DFT results

Calculations on Hg2Tl7 (space group P-3m1) with r²SCAN yield a net magnetic moment of 0.0 μB per atom.
Experiment gives MnO2 (P42/mnm) a linear thermal expansion coefficient of 8.53 10⁻⁶/K (powder, 298 to 673 K, high-temperature in situ X-ray diffraction in air). With r²SCAN+U, we obtain for β-MnO2 (space group P42/mnm, No. 136) a mean linear thermal expansion at 300 K in the full quasi-harmonic approximation by r2SCAN+U of 4.8 10⁻⁶/K, a share of the positive part of the expansion at 300 K that modes with a negative Grüneisen parameter cancel, by r2SCAN+U of 4 % and a thermoelastic relaxation strength at 300 K by r2SCAN+U of 4.65 parts per thousand.
With r²SCAN, we obtain for BaBi2Ta2O9 (space group I4/mmm, No. 139) an electronic permittivity by r2SCAN of 5.54.
With r²SCAN, with independent particles, we obtain for Tb3Ag3Ga8 (space group Immm) a film's extinction coefficient k at 365 nm of 3.61 and a film's refractive index n at 365 nm of 2.35.
Calculations on Ca2Co(SO3)3 (space group P-1, No. 2) with r²SCAN+U yield a formation energy of -2.0 eV per atom.
Calculations on Dy2Pd2Ga (space group C2/c) with r²SCAN yield a bulk modulus of 101 GPa.
With HSE06, we obtain for MgB4 (space group Pnma) a theoretical band gap of 0.7 eV.
With r²SCAN, we obtain for CdGaAlSe4 (space group I-4, No. 82) a mean electron effective mass of 0.20 electron masses.